Calculations on tetragonal BaCaMnCoO<sub>5</sub> (I4/mmm, #139) (uniaxial [001] strain of -1%) with r2SCAN meta-GGA yield a mean transverse strain ε<sub>trans</sub> of 0.268 %.

With GGA-PBEsol, we obtain for cubic GeSn<sub>5</sub>N<sub>8</sub> (F-43m, #216) a VRH shear modulus G of 107.4 GPa, a Young's modulus (Voigt–Reuss–Hill average) of 269.4 GPa, an elastic stiffness c11 of 284.3 GPa, an elastic stiffness c12 of 131.4 GPa and an elastic stiffness c44 of 134.9 GPa.

Calculations on trigonal KNiO<sub>6</sub>I (P312, #149) (uniaxial [0001] strain of +1.2%) with GGA-PBEsol (remark: doubtful) yield a hole conductivity effective mass (directional harmonic mean) of 4.370 m0.

When HgSe (zinc blende, F-43m) is measured, the electron mass is 0.03 m_e. With DFT-LDA, we obtain for cinnabar-type HgSe a conduction-band effective mass of 1.19 m0.

Calculations on hcp Fe (P63/mmc) (+2% uniaxial strain along [1-100]) with r2SCAN meta-GGA yield an electronic density of states near the Fermi level (within about 0.2 eV) of 1.156 states/eV per atom, a mean magnitude of the group velocity on the Fermi surface of 3.698 10⁵ m/s, a strain energy per atom of 6.330 meV atom⁻¹ and a σ (uniaxial, tension positive) of 9.825 GPa.

Calculations on tetragonal Sr<sub>2</sub>CuNiO<sub>3</sub>Se (P4/nmm, #129) with MACE-MPA-0 (machine-learned potential) yield a wavenumber of the lowest-lying optical phonon at the Brillouin zone centre (negative if imaginary) of 31.97 cm^-1.

Measurements on ZnS (phase not stated) find an electron mass of 0.28 m_e (300 K). With GGA-PBEsol, we obtain for hexagonal ZnS (P6<sub>3</sub>mc, #186) a conduction-band effective mass of 0.17 m0.

Calculations on rhombohedral HfSn<sub>3</sub>S<sub>7</sub>Se (R3m, #160) (-0.8% biaxial strain parallel to (0001)) with HSE06 hybrid DFT yield an ε<sub>⊥</sub> (normal to the (0001) plane) of 0.360 %.

With MACE-MPA-0+D3(BJ) (machine-learned potential), we obtain for trigonal CdAl<sub>2</sub>SnO<sub>6</sub> (P-3m1, #164) a K<sub>0</sub> of 120 GPa.

Calculations on double perovskite Cs<sub>2</sub>AgAuCl<sub>6</sub> (I4/mmm, #139) (+2.4% strain along the [001] axis, no transverse cell relaxation) with GGA-PBEsol yield a wavenumber of the lowest-lying optical phonon at the Brillouin zone centre (negative if imaginary) of 33.37 cm^-1.

Calculations on tetragonal MgGeO<sub>2</sub> (I4mm, #107) with r²SCAN+D3(BJ) yield a conduction-band effective mass of 0.50 m0.

Calculations on tetragonal Pb<sub>2</sub>SnZnTe<sub>4</sub> (P4/mmm, #123) with PET-MAD-S 1.6 (machine-learned potential) (remark: without LO-TO splitting) yield a maximum zone-center phonon frequency (no LO-TO splitting) of 135 cm^-1.

Calculations on tetragonal TiCo<sub>8</sub> (I4/mmm, #139) with MEAM (force field) yield a volume of 11.3 Å³ per atom.

With MACE-MPA-0 (machine-learned potential), we obtain for MgHf2N (R3m) a volume of 17.1 Å³ per atom.

With HSE06 hybrid DFT, we obtain for SrBi2TiO6 (R3) (at 12 GPa) a conduction-band effective mass of 0.79 m0.

In experiments on BaO (Fm-3m), the band gap is 4.2 eV (single crystal). With HSE06 hybrid DFT, we obtain for CsCl-type BaO a calculated energy gap of 3.17 eV.

With SCAN+rVV10, we obtain for triclinic C<sub>8</sub>H<sub>9</sub>BrN<sub>2</sub>O<sub>3</sub> (P-1, #2) (remark: doubtful: it includes the strain energy of another functional's geometry) a formation enthalpy of -0.40 eV per atom.

Calculations on BaOCl (C2/m) with r2SCAN meta-GGA yield a calculated E<sub>g</sub> (direct) of 2.877 eV.

Calculations on ScInS2 (P63/mmc) (-1% biaxial strain in the (10-10) plane) with HSE06 hybrid DFT yield a calculated E<sub>g</sub> (direct) of 2.176 eV, a hole conductivity effective mass (directional harmonic mean) of 0.283 m0, a strain energy per atom of 1.637 meV atom⁻¹ and a mean in-plane normal stress in the tension-positive convention of -1.179 GPa.

With v2-sregTM, we obtain for tetragonal CrFe<sub>5</sub>Pd<sub>2</sub> (I4/mmm, #139) (with the lattice vectors of CrFe<sub>5</sub>Cu<sub>2</sub>) (remark: doubtful) an electronic density of states near the Fermi level (within about 0.2 eV) of 0.718 states/eV per atom, a DOS spin polarization near E<sub>F</sub> of -10.14 % and a largest on-site spin moment of 1.979 μ_B.

With r2SCAN meta-GGA, we obtain for tetragonal Cs<sub>2</sub>VCl<sub>5</sub>Br (I4mm, #107) a DOS spin polarization near E<sub>F</sub> of 100 % and a largest on-site spin moment of 1.106 μ_B.

With rev-vdW-DF2, we obtain for hexagonal WSSe (P-6m2, #187) (+1% biaxial strain parallel to (0001)) a volume of 19.5 Å³ per atom.

Calculations on AuAlTe2 (I-42d) with DFT-LDA yield a formation enthalpy of -0.13 eV per atom.

Calculations on triclinic C<sub>14</sub>H<sub>8</sub>AuBi<sub>6</sub>O<sub>2</sub> (P-1, #2) (3 GPa) with r²SCAN+D3(BJ) yield an electronic density of states near the Fermi level (within about 0.4 eV) of 0.110 states/eV per atom.

Calculations on orthorhombic Ta<sub>2</sub>Ag (Fmmm, #69) with vdW-DF-cx yield a volume of 17.3 Å³ per atom.

With LAK, we obtain for monoclinic PtSi<sub>2</sub> (C2/m, #12) an electronic density of states near the Fermi level (within about 0.2 eV) of 0.180 states/eV per atom.

With GGA-PBEsol, we obtain for monoclinic Y<sub>6</sub>GeTe<sub>3</sub>Se<sub>2</sub> (C2/m, #12) a unit cell dimension a of 7.171 Å, a lattice constant b of 12.41 Å, a lattice constant c of 7.373 Å, a volumetric mass density of 6.134 g/cc, a nearest-neighbor distance averaged over all atoms of 2.877 Å and a conventional-cell β of 108.9 °.

With PBEsol+D3(BJ), we obtain for orthorhombic Cu<sub>2</sub>CdSiTe<sub>4</sub> (Ama2, #40) a formation enthalpy of -0.03 eV per atom.

With HSE06 hybrid DFT, we obtain for orthorhombic Hf<sub>2</sub>FeSi (Pmmn, #59) (remark: doubtful) a volume of 17.6 Å³ per atom.

Calculations on FeCoSn (P63/mmc) with r2SCAN meta-GGA yield a formation enthalpy of 0.18 eV per atom.

Calculations on TiNbSn2As2 (P4mm) with GGA-PBEsol (remark: without LO-TO splitting) yield a maximum zone-center phonon frequency (no LO-TO splitting) of 282 cm^-1.

Experiment gives unstrained BiOBr (P4/nmm) a volume of 20.64 Å³/atom (diffraction). With PET-OMAD-S+D3(BJ) (machine-learned potential), we obtain for PbFCl-type BiOBr (-1.5% biaxial strain parallel to (001)) (remark: doubtful: it relaxed to a cell whose proportions differ from the given one's by over 8%) a volume of 19.3 Å³ per atom.